| compound | space group | case | functional | remark | result | experimental value |
|---|---|---|---|---|---|---|
| chalcopyrite ZnSiAs2 | I-42d | - | r2SCAN+rVV10 | - | elongation of the equilibrium shape 1.02; flatness of the equilibrium shape 1; share of the equilibrium shape on its main form of face 44 %; mean surface energy of the equilibrium shape 0.96 J/m²; formation energy of a 5 nm particle -0.105 eV per atom; sphericity of the equilibrium shape 0.94 | - |
| barium tritelluride (301) surface | P-42_1m, #113 | - | r²SCAN | perhaps lowered by a distortion | surface energy 0.35 J/m2 | - |
| Cs24Cr7O24(AsO4) | P1, #1 | - | HSE | the magnetic order is undecided | net moment 0.05 μB/atom | - |
| MS2-LiB | P63/mmc | - | r²SCAN | - | energy of formation -0.20 eV/atom | - |
| beta′-molybdic oxide | P2_1/c, #14 | - | r2SCAN+U | - | calculated least direct gap 2.03 eV; calculated band gap with spin-orbit coupling 2.02 eV | MoO3 (Pnma): band gap = 2.9 eV (direct); MoO3 (orthorhombic alpha-MoO3, Pnma): smallest direct gap = 3.2 eV (nanostructure, diffuse reflectance spectroscopy) |
| Ag2CuFeO4 | P2/m | - | r2SCAN+U | - | density 6.74 g/cm³; states at Fermi level 0.335 per eV per atom | - |
| Sb2Se3 | P-31m | - | r²SCAN | - | volume 45.1 Å³/atom | Sb2Se3 (Pnma): volume = 26.92 Å³/atom (diffraction) |
| Zn2OS (102) surface | I-42d, #122 | - | r2SCAN+rVV10 | - | ionization energy 6.23 eV | - |
| manganese iron germanide (MnFe2Ge3) | Cmmm, #65 | (010) surface | r²SCAN | - | surface energy 1.33 J/m2 | - |
| barium bismuth iron selenide (Ba2BiFeSe5) | Pnma, #62 | neutral Bi vacancy, Bi-rich chemical potentials | r2SCAN+rVV10 | - | defect formation energy 2.50 eV | - |
| Cu8Sn3GeS12 | P1, #1 | - | B3LYP | - | density 4.34 g/cm³; energy above competing phases 3 meV/atom | - |
| Ca6Ge2O | P2_1/c, #14 | F interstitial | a hydrogen-like model (on r2SCAN's band mass) | a hydrogen-like estimate | defect's donor level, below the conduction-band bottom 0.01 eV; defect's deepest level, from the nearer band edge 0.01 eV | - |
| Heusler Pd2ZrIn | - | - | GGA-PBEsol | - | energy of formation -0.73 eV/atom | - |
| intermetallic HoMgCd | P-62m, #189 | - | r²SCAN | - | density 6.82 g/cm³; energy above competing phases -11 meV/atom; states at Fermi level 0.73 per eV per atom | - |
| rubidium magnesium bromide (Rb3Mg2Br7) | I4/mmm, #139 | (110) surface | r2SCAN+rVV10 | - | surface energy 0.30 J/m2 | - |
| intermetallic Ac7Rh5 (001) surface | C2/m, #12 | - | r²SCAN | - | surface energy 0.67 J/m2 | - |
| BaNiF4 | Cmc21 | neutral Ni vacancy, Ni-rich | r²SCAN | - | defect formation energy 4.23 eV | - |
| SrPbLa8Si6O26 | P3, #143 | - | r²SCAN | - | net moment 0.00 μB/atom | - |
| calcium gallium phosphide (Ca3Ga2P4) | C2/c, #15 | (010) surface | r2SCAN+rVV10 | - | surface energy 0.83 J/m2 | - |
| AgAlSi3O8 | P-1 | - | r²SCAN | - | energy of formation -2.75 eV/atom | - |
| NaBiF6 | R-3 | start: HSE06 | G0W0 from HSE06 (with r2SCAN's spin-orbit coupling added) | - | least direct gap by G0W0 from HSE06 with spin-orbit coupling 8.24 eV; excess of the least direct gap over the band gap by G0W0 from HSE06 with spin-orbit coupling 0.04 eV | - |
| ScZrP | Pnma | - | r²SCAN | - | density 5.07 g/cm³; energy above competing phases 57 meV/atom; cohesive energy 5.52 eV/atom; states at Fermi level 0.63 per eV per atom | - |
| Au8(AsO4)7(PO4) | C2, #5 | - | r²SCAN | - | net moment 0.00 μB/atom | - |
| Sc2SbTe (20-21) surface | P6_3/mmc, #194 | - | r²SCAN | - | surface energy 0.78 J/m2 | - |
| tungsten dinitride | P6_422, #181 | - | HSE | - | volume 20.6 Å³/atom | WN2 (R-3m): volume = 13.18 Å³/atom (diffraction) |
| CsCd(NO3)Br2 | P6_3/mmc, #194 | - | r2SCAN+rVV10 | - | density-of-states mass of the electrons 2.05 mₑ; density-of-states mass of the holes 6.78 mₑ; electrons' least distance to the next band, among the states near their edge 0.00 eV; electron mass in the lightest direction 1.53 mₑ; electron mass in the heaviest direction 5.10 mₑ; distance from the electrons' edge to the other spin's 0.00 eV | - |
| Cu4CdGe2S7 | Cc, #9 | - | r²SCAN | - | net moment 0.00 μB/atom | - |
| intermetallic Ba3Ag4Bi4 | Immm, #71 | neutral Ba vacancy | r²SCAN | - | change of the net moment by a vacancy 0.00 μB | - |
| Nb2CP MAX phase | - | - | GGA-PBEsol | - | bulk modulus 243 GPa | - |
| scandium niobium phosphide (ScNbP) | Pnma, #62 | (101) surface | DFT-LDA | - | surface energy 1.98 J/m2 | - |
| ilmenite-type NiMnO3 | R-3, #148 | - | a learned potential, on slabs that it relaxed and DFT didn't | - | mean surface energy of the equilibrium shape, from slabs that a learned potential relaxed and DFT didn't 1.53 J/m²; share of the equilibrium shape on its main form of face, from slabs that a learned potential relaxed and DFT didn't 41 %; flatness of the equilibrium shape, from slabs that a learned potential relaxed and DFT didn't 1.43; elongation of the equilibrium shape, from slabs that a learned potential relaxed and DFT didn't 1; sphericity of the equilibrium shape, from slabs that a learned potential relaxed and DFT didn't 0.92 | - |
| gallium tin sulfide (Ga4SnS4) | Pa-3, #205 | (111) surface | r²SCAN | - | surface energy 0.58 J/m2 | - |